Crystal; Symmetry; Case; Method; V/N [A^3/atom]; experiment
BaHfSb2; C2/m; -; HSE06 hybrid DFT; 32.1; -
rhombohedral InS (indium sulfide); R-3m, No. 166; -1% biaxial strain in the (0001) plane; DFT-LDA; 24.9; unstrained InS (Pnnm): volume = 23.29 Å³/atom (diffraction)
tetragonal Ta3W2Co intermetallic; P4/mmm, No. 123; -; SevenNet-l3i5 (machine-learned potential); 16.1; -
trigonal LaLuCN2O2; P3m1, No. 156; -; SevenNet-l3i5 (machine-learned potential); 15.0; -
tetragonal Mg2ZnO3 (magnesium zinc oxide); I4/mmm, No. 139; +2.4% uniaxial strain along [110]; AM05; 9.7; -
Na2ThBr6; P-31m; -; rVV10; 32.8; -
KLi3O2; Pn-3m; -; r2SCAN meta-GGA; 12.9; -
NH4At; P-43m; -; rVV10; 14.2; -
ZnCd4S2Se3; R3m; +1% biaxial strain in the (0001) plane; r2SCAN+rVV10; 26.1; -
cubic Ag7In intermetallic; Fm-3m, No. 225; -; DFT-LDA; 16.6; -
rhombohedral Cd3ZnSeTe3; R3m, No. 160; -1.5% biaxial strain in the (10-10) plane; Stillinger-Weber (force field); 30.4; -
β-Ge3N4; P6_3/m, No. 176; -; r2SCANh; 12.2; -
cubic RbMgCl3; -; -; HSE06 hybrid DFT; 25.4; RbMgCl3 (P63/mmc): volume = 25.54 Å³/atom (diffraction)
triclinic PdSe2I6; P-1, No. 2; at 4 GPa; HSE06+D3; 30.8; -
NbPdGa; P63/mmc; -; r2SCAN meta-GGA; 15.7; -
NiAs-type SnCu; P63/mmc; -1.2% biaxial strain in the (10-10) plane; TM; 17.9; unstrained SnCu (P63/mmc): volume = 19.33 Å³/atom (diffraction)